Al2TeSe [R3m], sheet, 2 layers
functional: HSE06@PBE
remark: doubtful
electron affinity: 3.50 eV

cuprite-type disilver oxide
functional: DFT (r2SCAN)
formation energy: -0.15 eV/atom
measured: formation enthalpy -30.6 kJ/mol (298 K)

orthorhombic Au-In compound AuIn4(001) surface [Ccce], film 12.8 angstroms in thickness
functional: DFT (PBEsol)
work function: 3.97 eV

InGaN2 [Pmc21], (010) surface, 11.7 Å film
functional: PET-OMat-S+D3(BJ) (machine-learned potential)
surface energy: 1.73 J/m2

tetragonal magnesium cadmium zinc sulfide Mg2CdZnS4 [I-42m], Cu_Zn, doped at 1 in 4, biaxially strained by +1.2% in the (001) plane
functional: DFT (PBE)
substitution energy: 1.96 eV

manganese zinc chloride MnZnCl4, nanosheet
functional: hybrid DFT (HSE06)
magnetic moment: 0.83 μB/atom

trigonal copper zinc sulfide CuZnS2 [P3m1], P_S (next to 1 Cu and 3 Zn), doped with 5.56% phosphorus and biaxially strained by +2% in the (0001) plane
functional: RPBE
density of states within about 0.4 eV of the Fermi level: 0.566 states/eV per atom

orthorhombic titanium tin selenide TiSnSe4 [Imma]
functional: MACE-MPA-0 (machine-learned potential)
lowest optical phonon at the zone centre (negative if imaginary): 30.22 cm⁻¹

trigonal ZrSSe [P3m1], nanosheet, layer count 1
functional: HSE06@PBE
electron affinity: 4.69 eV

CsCl-type BeNi(110) surface, film 3.7 angstroms in thickness
functional: DFT (r2SCAN)
surface energy: 2.59 J/m2

cubic zirconium copper gold selenide Zr4CuAuSe8 [F-43m]
functional: MACE-MPA-0 (machine-learned potential)
bulk modulus: 69 GPa

trigonal Hf2SSe2Te [P3m1]
functional: r2SCAN+D3(BJ)-ATM
remark: doubtful
density of states within about 0.4 eV of the Fermi level: 0.115 states/eV per atom

CdCl2-type cobaltous chloride
functional: PBE+U
computed band gap: 2.85 eV
measured: optical gap 3.35 eV (single crystal, charge-transfer absorption edge)

monoclinic beryllium cadmium oxide Be3CdO4 [Pm], Ag_Cd, 1 out of 4
functional: DFT (PBEsol)
net spin moment of the cell: 1 μB
largest spin moment on one atom: 0.309 μB

YSc5N6 [Cmmm], (010) surface, 6.8 Å film
functional: DFT (r2SCAN)
mean distance to the nearest neighbour: 2.251 Å
distance between the film's outermost nuclei: 4.679 Å
shortest distance between two atoms: 2.212 Å

Al-Cu compound Al2Cu, film with its surfaces parallel to the (100) planes, roughly 13 Å in thickness, outermost Cu sites occupied by Ir
functional: DFT (PBE)
remark: doubtful
work function: 4.36 eV

niobium(IV) sulfide (NbS2), nanosheet
functional: GFN1-xTB (tight binding)
computed band gap: 0.00 eV

Na2CdSnSe4 [C2/m], (010) surface, 8.0 Å film
functional: PBE0@PBE
computed smallest direct gap: 3.075 eV

tetragonal scandium indium nitride Sc2InN3 [I4/mmm], V_Sc^{×}, simulation box of 30 atoms
functional: DFT (PBEsol)
remark: doubtful: the moment doesn't fit the electron count, so bands are partly filled on this k-mesh
computed widest gap near the Fermi level: 0.950 eV
computed gap between filled and empty levels: 0.000 eV

monoclinic sodium indium cobalt oxide Na3In2CoO6(010) surface [C2/m], film 14.1 angstroms in thickness
functional: DFT (r2SCAN)
ionization potential: 4.08 eV

AlBN2 [Cm], neutral B-on-Al antisite, 32-atom cell, from the pure elements
functional: SevenNet-l3i5 (machine-learned potential)
remark: doubtful: it includes the strain energy of another functional's geometry
formation energy: 1.03 eV

Y2AlSi2 [Immm], (100) surface, 6.1 Å film
functional: DFT (PBE)
surface energy: 1.41 J/m2

ZnGeN2 [P3m1], neutral N interstitial, 36-atom cell, from the pure elements
functional: PBE+D3
remark: doubtful: it includes the strain energy of another functional's geometry
formation energy: 3.39 eV

rock-salt yttrium monoantimonide(001) surface [Fm-3m], film 12.2 angstroms in thickness
functional: DFT (PBE)
density of states within about 0.2 eV of the Fermi level: 0.136 states/eV per atom

monoclinic PdSeS [P2_1/c]
functional: DFT (PBEsol)
lowest optical phonon at the zone centre (negative if imaginary): 29.36 cm⁻¹

PtS2 [P-3m1], sheet, 4 layers
functional: optB88-vdW
computed band gap: 0.69 eV
measured: PtS2 (1T layered, P-3m1): band gap 1.03 eV (few layers, film, 3.8 nm, 77 K, STS)

monoclinic gallium aluminum oxide Ga3AlO6 [Cm], Sn_Ga (site 3 of 3), 1 out of 9
functional: DFT (PBEsol)
computed widest gap near the Fermi level: 1.865 eV
computed gap between filled and empty levels: 0.000 eV
measured: Al0.5Ga1.5O3 (alloy, monoclinic beta, C2/m): band gap 5.15 eV (film, XPS energy loss onset)

trigonal TiMoS3Se [P3m1], Cl_S (site 3 of 3), 1 out of 12
functional: GFN1-xTB (tight binding)
remark: doubtful: it relaxed to a cell whose proportions differ from the given one's by over 8%
density of states within about 0.4 eV of the Fermi level: 0.544 states/eV per atom

orthorhombic Sn2SiGe3(100) surface [Imm2], H-passivated thin film, t = 6.3 Å
functional: DFT (r2SCAN)
ionization potential: 4.66 eV

C14 HfAl2 [P6_3/mmc], Ta_Hf, 1 out of 12
functional: SCAN
remark: doubtful: it includes the strain energy of another functional's geometry
substitution energy: 0.76 eV

ilmenite-type magnesium metastannate(0001) surface, film 9.4 angstroms in thickness
functional: HSE06@PBE
computed smallest direct gap: 4.810 eV

orthorhombic Hf2SnGeO8 [Immm], O_i^{×}, simulation box of 36 atoms
functional: HSE03
computed widest gap near the Fermi level: 3.902 eV
computed gap between filled and empty levels: 3.902 eV